Calculated properties

Compound, Space group, Case, Theory, Remark, Result, observed
AlB2-type manganese diboride, "P6/mmm, #191", -, DFT-r2SCAN, -, unit cell dimension a 3.005 Å; unit cell dimension c 3.022 Å, "a = 3.009, c = 3.039 Å"
NaBe4As3, "R-3m, #166", -, DFT-r2SCAN, -, calculated largest eigenvalue gap in the neighborhood of the Fermi level 0.887 eV; calculated HOMO-LUMO gap 0.887 eV, -
Cd2ZnSSe2 (110) surface, "Cmc2_1, #36", 18.6 Å thick, DFT-PBEsol, -, electron affinity χ 4.73 eV, -
In3Ga3SSe5, -, "Zn-for-Ga substitution (next to 1 In, 2 S and 1 Se) in a sheet, sublattice concentration 1/9", r2SCAN+rVV10, -, total magnetic moment per cell 1 μ_B; largest single-site spin moment (m_max) 0.139 μ_B, -
LaNiAgSi2, P4/nmm, "neutral Ag vacancy, 30-atom cell, from the pure elements", PET-OMat-S (machine-learned potential), -, E_f 1.35 eV, -
NaAsS2, Cc, "neutral Na vacancy, 32-atom cell, from the pure elements", DFT-HSE06, doubtful: it includes the strain energy of another functional's geometry, E_f 3.87 eV, -
Sr3HfGe2O9, "P-3m1, #164", "Se-for-O substitution (next to 1 Ge and 1 Hf), sublattice concentration 1/27", DFT-HSE06, -, unit cell dimension a 5.670 Å; unit cell dimension c 6.896 Å; average bond length at the dopant site (2 nearest neighbors) 2.426 Å; atomic volume change ΔΩ/Ω_0 5.646 %, -
Ta3S5, "P1, #1", -, MACE-MPA-0 (machine-learned potential), -, bulk modulus 82 GPa, -
Cs2PdHgCl6, "I4/mmm, #139", -, PET-OMAD-S+D3(BJ) (machine-learned potential), -, volume 26.9 Å^3/atom, volume = 30.03 Å³/atom (diffraction)
Ba3CaRu2O8Cl, "C2/m, #12", close dopant pair, PET-OMat-S (machine-learned potential), -, defect pairing energy (negative when pairing is favourable) -0.580 eV, -
MnCo3Al4 (110) surface, "P4/mmm, #123", 10.0 Å thick, DFT-r2SCAN, doubtful: it includes the strain energy of another functional's geometry, E_surf 2.25 J/m2, -
Ge2HfTiO6 (11-20) surface, "R3m, #160", 8.4 Å thick, HISS, -, valence band maximum below the vacuum level 4.97 eV, -
TiCr2, "Fd-3m, #227", "Co-for-Cr substitution, Co doping level: 6.25%", DFT-PBEsol, -, DOS within ~0.4 eV of E_F 0.769 states/eV per atom, -
CrMn2Si (110) surface, "P4/mmm, #123", 3.9 Å thick, PBEsol+SOC, doubtful, E_surf 2.38 J/m2, -
Mg2Au4CuSn, "R-3m, #166", -, PET-OMat-S (machine-learned potential), -, volume 18.1 Å^3/atom, -
D019 Ti3In, -, "Mn-for-In substitution, sublattice concentration 1/6", DFT-r2SCAN, "doubtful: the cells may be in different spin or electronic states, so their differences needn't come from the stated change", unit cell dimension a 5.866 Å; unit cell dimension c 4.806 Å; average bond length at the dopant site (12 nearest neighbors) 2.887 Å; atomic volume change ΔΩ/Ω_0 -0.427 %, -
Li2SrAg2P2 (10-11) surface, "R-3m, #166", 11.0 Å thick, PET-MAD-S 1.6 (machine-learned potential), -, E_surf 1.12 J/m2, -
AuZn, P213, "(001) surface, 5.0 Å film", HISS+SOC, -, calculated energy gap 0.00 eV, "bulk AuZn (CsCl type, Pm-3m): band gap = 0 eV (a metal, no gap)"
InSb3SeTe5, "R3m, #160", -, r2SCAN+D3(BJ), -, DOS within ~0.4 eV of E_F 0.127 states/eV per atom, -
MgIn4Ga4 (001) surface, "I4/mmm, #139", 4.7 Å thick, DFT-r2SCAN, doubtful, DOS within ~0.2 eV of E_F 0.312 states/eV per atom, -
FeCo3Ni3, "P6_3/m, #176", -, EAM (force field), without LO-TO splitting, highest Γ-point phonon frequency 310 cm⁻¹, -
SrCuBi (11-20) surface, "R3m, #160", 6.9 Å thick, DFT-r2SCAN, -, electron affinity χ 3.46 eV, -
cubic aluminium arsenide (110) surface, -, 8.0 Å thick, PBEsol+SOC, -, valence band maximum below the vacuum level 5.37 eV, AlAs (F-43m): ionisation energy = 6 eV
SrMgZn (001) surface, "P4/nmm, #129", 8.0 Å thick, DFT-PBEsol, -, E_surf 0.41 J/m2, -